| Compound | Symmetry | System | Theory | Calculated band-gap energy [eV] | measured |
|---|---|---|---|---|---|
| Nb₂TiCN₂ | I4/mmm, #139 | - | DFT (PBEsol) | 0.00 | - |
| MgSc2Hf | Cmmm | - | HSE06 hybrid DFT | 0.00 | - |
| BaSrCaF6 | Imm2 | - | r²SCAN+rVV10 | 7.28 | - |
| MgYCu₂ | P4/mmm, #123 | - | r2SCAN meta-GGA | 0.00 | - |
| ZrVRu₂ | Fm3̄m, #225 | - | r2SCAN meta-GGA | 0.00 | - |
| cubic rhenium trioxide | - | - | rev-vdW-DF2 | 0.00 | band gap = 0 eV (a metal, no gap) |
| Pd₃In | Pm3̄m, #221 | - | HSEsol | 0.00 | - |
| ScIrGa5 | P4/mmm | - | HSE06 hybrid DFT | 0.00 | - |
| Co₂GaAl | Fm3̄m, #225 | - | DFT-LDA | 0.00 | - |
| InGa₄Sb₅ | Imm2, #44 | - | r²SCANh | 0.62 | - |
| GeSn2S2Se4 | P3m1 | on the lattice of NbSn2S2Se4 | HSE06 hybrid DFT | 0.62 | - |
| InAlPAs | P4̄m2, #115 | at the lattice parameters of InAlPSb | M06-SX | 1.19 | - |
| CaIrAu | Imma | - | DFT (PBEsol) | 0.00 | - |
| tetragonal hafnium oxide | - | +1.8% shear, axes [001] and [110] | DFT-LDA | 4.49 | unstrained HfO2 (monoclinic, P21/c): band gap = 5.7 eV |
| CdZnSSe | P3m1, #156 | -2.4% biaxial strain in (0001), no Poisson relaxation | HSE06 hybrid DFT | 2.27 | Cd0.5Zn0.5S0.5Se0.5 (wurtzite, P63mc): band gap = 2.43 eV (film, 300 K, optical transmission) |
| Cs2KMoBrF5 | I4mm | - | HSEsol | 3.73 | - |
| cubic BaFeO₃ | Pm3̄m, #221 | - | sX-LDA | 0.00 | - |
| Au₂Ag₃ | C2/m, #12 | - | HSE06 hybrid DFT | 0.00 | - |
| V₂Mo | I4/mmm, #139 | - | OFR2 | 0.00 | - |
| hexagonal gallium telluride | - | +5.4% shear, axes [112̄0] and [11̄00] | HSE06+D3(BJ) | 0.38 | GaTe (P63/mmc): smallest direct gap = 1.45 eV (film, optical transmission) |
| Sr₃InO | Pm3̄m, #221 | (001) biaxial strain, ε = +1% | revTPSS | 0.00 | - |
| ScInN₂ | P4̄m2, #115 | uniaxial strain ε = +1.5% along [001] | DFT (PBEsol) | 1.19 | - |
| RbAsF₄ | C2, #5 | - | r2SCAN meta-GGA | 5.24 | - |
| CaNiPt₂Al₂ | Cmmm, #65 | - | DFT (PBEsol) | 0.00 | - |
| Mg₂PbS₃ | P3̄m1, #164 | (0001) biaxial strain, ε = +2% | M05 | 2.74 | - |
| LaScIn₂O₆ | R3̄, #148 | +1.6% strain along [112̄0], no Poisson relaxation | HSE06 hybrid DFT | 4.30 | - |
| In3PAsSb | C2221 | - | PBE0+SOC | 0.97 | - |
| AlN | F-43m | +2.25% shear strain between [110] and [001] | DD-r²SCANH | 5.35 | unstrained AlN (zincblende, F-43m): band gap = 5.4 eV (indirect) |
| Cs₂SnHgBr₆ | R3̄, #148 | - | DFT-LDA | 0.19 | - |
| In₂Sc₃P₅ | C2/m, #12 | - | HSE12s | 0.00 | - |
| W₃Mo₅ | P4mm, #99 | - | HSE06 hybrid DFT | 0.00 | - |
| Mg₂SSe | I4̄2d, #122 | (001) biaxial strain, ε = -2% | HSE06 hybrid DFT | 4.07 | - |